Simulation summary

Formula & Symmetry & Case & experimental value & Theory & Remark & Result \\
\hline
MgHgS2 & Pna21 & (010) slab, 4.1 Å thick film & - & HSE06 & - & calculated band-gap energy 3.3 eV \\
FePt4 & I4/m & - & - & HSE06 & - & heat of formation -0.3 eV per atom \\
strontium metaantimonate & C2/m & - & SrSb2O6 (P-31m): volume = 14.35 Å³/atom (294 K, diffraction) & PET-OMAD-S+D3(BJ) (machine-learned potential) & - & cell volume per atom 15 Å3/atom \\
Y3Ni6Al2 & Im-3m & Zr substituting for Y, 1 in 12 & - & r2SCAN & - & lattice parameter a 8.853 Å; average distance from the dopant site to its 12 nearest neighbors 2.902 Å; relative change in volume per atom -0.956 % \\
honeycomb layered Na3SbCo2O6 & - & (010) slab, 13.6 Å thick film & - & HSE06 & doubtful: it includes the strain energy of another functional's geometry & surface energy σ 0.6 J/m^2 \\
PZT 75/25 & Cm & S(O) (site 2 of 7), 4.17% S-doped & - & AK13 & - & calculated largest E_g near the Fermi energy 2.901 eV; calculated HOMO-LUMO gap 2.901 eV \\
NbPtCu & - & (11-20) surface slab, with a thickness of about 9 Å & - & HSE06 & - & workfunction 4.7 eV \\
dicopper tin trisulfide & Cmc21 & (110) slab, 11.4 Å thick film & - & HSE06 & - & calculated band-gap energy 1.2 eV \\
Au4In4Sn3Sb & P1 & Sb(In)^× (next to 4 Au, 3 In and 3 Sn), 36-atom host supercell & - & r2SCAN & - & density of states N(E) averaged over approximately E_F ± 0.4 eV 0.373 states/eV per atom \\
Ti2C & Fd-3m & - & - & AM05 & - & density of states N(E) averaged over approximately E_F ± 0.4 eV 0.511 states/eV per atom \\
Zn2SiGeP3Sb & P1 & - & - & AM05 & - & harmonic average of the effective mass of holes over crystal directions 0.189 m0 \\
In3PSb2 & P-3m1 & Si(P), 1 in every 4 substituted & - & r2SCAN+SOC & - & density of states N(E) averaged over approximately E_F ± 0.4 eV 0.474 states/eV per atom \\
RbKN4 & C2/m & - & - & LDA & - & density of states N(E) averaged over approximately E_F ± 0.2 eV 0.549 states/eV per atom \\
1T-platinum disulfide & - & Fe(Pt), 1 in every 9 substituted & - & LDA & doubtful: the moment doesn't fit the electron count, so bands are partly filled on this k-mesh & calculated HOMO-LUMO gap 0.000 eV \\
Ag3Sb & P63/mmc & - & - & MACE-MPA-0 (machine-learned potential) & - & compression modulus 73 GPa \\
α-PbO2-type tin dioxide & - & Au(Sn), 1 in every 8 substituted & - & PBEsol & - & total magnetic moment per cell 0.981 Bohr magnetons; highest spin moment of any atom 0.358 Bohr magnetons \\
MgMnPt2 & P4/mmm & - & - & r2SCAN & not the ground state & density of states N(E) averaged over approximately E_F ± 0.4 eV 0.240 states/eV per atom; degree of spin polarisation around E_F -24.07 %; highest spin moment of any atom 4.097 Bohr magnetons \\
Ta3NbV & C2/m & (100) surface, 19.8 Å film & - & HSE12s & - & workfunction 3.6 eV \\
Tl2ReCl2Br4 & C2/m & (001) slab, 17.7 Å thick film & - & HSE06 & not the ground state & highest spin moment of any atom 2.099 Bohr magnetons \\
GaAl5 & P-6m2 & (11-20) surface, 4.3 Å film & - & HISS+SOC & - & calculated band-gap energy 0.0 eV \\
UPb2TeO8 & P21/c & - & - & HSE06 & - & calculated largest E_g near the Fermi energy 3.445 eV; calculated HOMO-LUMO gap 3.445 eV \\
SrPbAl2O6 & Fm-3m & - & - & PBEsol+D3(BJ) & - & cell volume per atom 10 Å3/atom \\
Ta2NbVN4 & P-6m2 & (11-20) slab, 4.3 Å thick film & - & PBEsol & - & calculated band-gap energy 0.0 eV \\
In8As7Sb & R3 & N(As) (site 2 of 3), 1 in every 14 substituted & - & MS-B86bl & doubtful: it includes the strain energy of another functional's geometry & substitution energy E_sub 1.8 eV \\